- cubic ordered In0.25Ga0.75As (P-43m): DD-RSH-CAM with spin-orbit coupling calculated band gap 0.93 eV [measured: In0.25Ga0.75As (alloy, F-43m): band gap 1.18 eV (film, strained on GaAs, optical measurement)]
- tetragonal Ca3 O12 Si1 Ta2 Zn2 (I41/acd): HSE06 hybrid DFT calculated band gap 5.25 eV
- monoclinic Cs1 In1 Te2 (C2/c): r2SCAN+rVV10 calculated band gap 1.91 eV [measured: Cs1 In1 Te2 (I4/mcm): band gap 2.16 eV]
- GaAlCr2O6 (R3): HSE06 hybrid DFT calculated band gap 4.62 eV
- triclinic Be1 S20 Zn20 (P1): r2SCANh calculated band gap 2.97 eV
- tetragonal Be1 Ca1 O2 (I-42d): HSE06 hybrid DFT calculated band gap 6.74 eV
- Sr2Mg2As2S (R-3m): G0W0 with spin-orbit coupling calculated band gap 2.54 eV
- rhombohedral Bi1 K1 Se2 (R-3m): HSE06 hybrid DFT calculated band gap 1.76 eV [measured: band gap 1.09 eV (powder, diffuse reflectance)]
- tetragonal As4 B5 O20 Sb1 (I-4): an optimally tuned hybrid with spin-orbit coupling calculated band gap 7.43 eV
- rhombohedral In1 Nb1 O3 (R3m): r2SCAN+rVV10 calculated band gap 0.62 eV
- orthorhombic Nb3 Ni2 Si1 (Cmcm): r2SCAN meta-GGA calculated band gap 0.00 eV
- OsSi22O44(PO4) (C2): r2SCAN meta-GGA calculated band gap 2.31 eV
- tetragonal Sr2MgWO6: HSE06 hybrid DFT calculated band gap 4.49 eV [measured: optical gap 3.6 eV (at room temperature, from the onset of optical absorption)]
- monoclinic Ca1 K2 O4 Sn1 (C2/m): HSE06 hybrid DFT calculated band gap 3.99 eV
- Cs2MnSe2 (Ibam): r2SCAN+rVV10 calculated band gap 1.55 eV
- InAlP2 (Pmn21): r2SCAN meta-GGA calculated band gap 1.70 eV [measured: Al0.5In0.5P (alloy, F-43m): smallest direct gap 2.69 eV (film, 5 K)]